1. tetragonal TlSr<sub>2</sub>CoO<sub>5</sub> (P4/mmm): r2SCAN+U volume 14 Å³/atom
2. hexagonal MgBeC (P6<sub>3</sub>/mmc): DD-RSH-CAM theoretical excess of the least direct gap over the band gap by DD-RSH-CAM 1.16 eV
3. tapiolite-(Mn) (manganese(II) tantalate): a Pourbaix diagram (r2SCAN+U, with tabulated energies of ions and oxides) largest share of its atoms other than O and H that dissolve or leave as gas at pH 0 from 1.23 to 1.8 V 33 %, volume of the solids with oxygen that it turns into where it is least stable at pH 0 from 1.23 to 1.8 V, over its own 0.8, largest driving force to decompose in water at pH 0 from 1.23 to 1.8 V 0.25 eV per atom
4. monoclinic KNaMgO<sub>2</sub> (C2/c): DFT (r2SCAN) theoretical least direct gap 3.36 eV
5. orthorhombic KPdRhF<sub>6</sub> (Pmmm): hybrid DFT (HSE06) theoretical band gap 2.0 eV
6. orthorhombic BaAu<sub>2</sub>SnSe<sub>4</sub> (I222): r2SCAN+rVV10 density 6.97 g/cm³, cohesive energy 3.82 eV/atom
7. orthorhombic CsAuThTe<sub>3</sub> (Cmcm): hybrid DFT (HSE06) theoretical band gap 1.6 eV
8. tetragonal Si<sub>2</sub>O<sub>3</sub>(SO<sub>4</sub>) (I-4c2): hybrid DFT (HSE06) theoretical band gap 7.3 eV
9. orthorhombic lithium ozonide (Fdd2): DFT (r2SCAN) volume 10 Å³/atom [experiment: LiO3 (Imm2): volume = 9.78 Å³/atom (diffraction)]
10. rhombohedral barium chromate(V) (R-3m): DFT (PBE) volume 16 Å³/atom [experiment: volume = 15.68 Å³/atom (296 K, diffraction)]
11. orthorhombic K<sub>2</sub>CaMgBi<sub>2</sub> (Pmc2<sub>1</sub>): r2SCAN+rVV10 volume 33 Å³/atom
12. cubic caesium hexafluorosilicate (Fm-3m): hybrid DFT (HSE06) theoretical least direct gap 9.33 eV
13. monoclinic CsTl<sub>2</sub>LuF<sub>6</sub> (Pc): DFT (PBE) formation energy -2.9 eV/atom
14. tetragonal CsRaBi (P4/nmm): hybrid DFT (HSE06) theoretical band gap 0.8 eV
15. CuNiF6 (P-1), element: Li: DFT (r2SCAN) mean voltage of filling it with Li 5.69 V, capacity on filling it with Li 110 mAh/g
16. hexagonal GdBeB (P6<sub>3</sub>/mmc): DFT (r2SCAN) shear modulus 71 GPa, Young's modulus 174 GPa
17. monoclinic Ca<sub>2</sub>VWO<sub>6</sub> (P2<sub>1</sub>/c): r2SCAN+rVV10 theoretical least direct gap 0.52 eV
18. MgNi4Al3 (R-3m): DFT (r2SCAN) magnetic moment 0.0 μB/atom
19. MgMn4Ni4Pt (R-3m): DFT (r2SCAN) magnetic moment 1.9 μB/atom
20. Pt2Mo-type MoNi<sub>2</sub> (Immm): DFT (r2SCAN) bulk modulus 257 GPa
21. orthorhombic iron palladium (Cmmm): DFT (r2SCAN) magnetic moment 1.7 μB/atom [experiment: FePd (disordered fcc, Fm-3m): saturation moment per atom = 1.5 μB (298 K, atomically disordered)]
22. trigonal FeSb<sub>2</sub>O<sub>6</sub> (P-31m): r2SCAN+U density 6.13 g/cm³, energy above competing phases 68 meV/atom
23. monoclinic Cr<sub>2</sub>VO<sub>6</sub> (C2/m): r2SCAN+U density 4.80 g/cm³, energy above competing phases 38 meV/atom, states at Fermi level 0.19 per eV per atom
24. orthorhombic Ca<sub>2</sub>Cu<sub>3</sub>O<sub>5</sub> (Cmmm): DFT (r2SCAN) volume 12 Å³/atom